1. ordered AlAs$_{0.5}$P$_{0.5}$ [P-4m2], SL with (m, n) = (4, 4): PBE atomic volume 22.2 Å³ per atom
2. WNbMo$_2$ [Fm-3m]: PET-OMat-S (machine-learned potential) atomic volume 16.4 Å³ per atom
3. ScNbO4 [Cmmm]: PBE atomic volume 12.1 Å³ per atom
4. MAX-phase Ti$_2$AlN: LDA atomic volume 12.5 Å³ per atom
5. marcasite-type OsP$_2$: LDA atomic volume 14.3 Å³ per atom [experiment: volume 14.45 Å³/atom (120 K, diffraction)]
6. Ni$_3$Sn$_2$Sb$_2$ [Cm]: PET-OMat-S (machine-learned potential) atomic volume 18.5 Å³ per atom
7. ordered Zn$_{0.5}$Cd$_{0.5}$Te [P3m1], SL with (m, n) = (4, 4): Stillinger-Weber (force field) atomic volume 31.0 Å³ per atom
8. cubic BaTiO$_3$: PET-MAD-S 1.6+D3(BJ) (machine-learned potential) atomic volume 12.6 Å³ per atom [experiment: volume 12.89 Å³/atom (diffraction)]
9. tetragonal SrBaHf2O6 [P4/mmm]: MACE-MPA-0 (machine-learned potential) atomic volume 14.5 Å³ per atom
10. HgPbMg$_2$Se$_4$ [P3m1], SL with (m, n) = (3, 3): MS2 atomic volume 29.8 Å³ per atom
11. zinc-blende AlP [F-43m]: PBEsol atomic volume 20.5 Å³ per atom
12. ScInB2N4 [P3m1], 1 + 1 superlattice: PET-OMAD-S (machine-learned potential) atomic volume 10.2 Å³ per atom
13. MgZnCd2O4 [Pm], 2 + 2 superlattice: PBE atomic volume 14.5 Å³ per atom
14. Hf$_4$H$_7$O [P-43m]: SevenNet-l3i5 (machine-learned potential) atomic volume 9.5 Å³ per atom
15. Sc2NbVSi4 [Pm], 1 + 1 superlattice: PET-OMAD-S (machine-learned potential) atomic volume 15.6 Å³ per atom
16. antiperovskite Cu$_3$PdN: BLYP atomic volume 12.4 Å³ per atom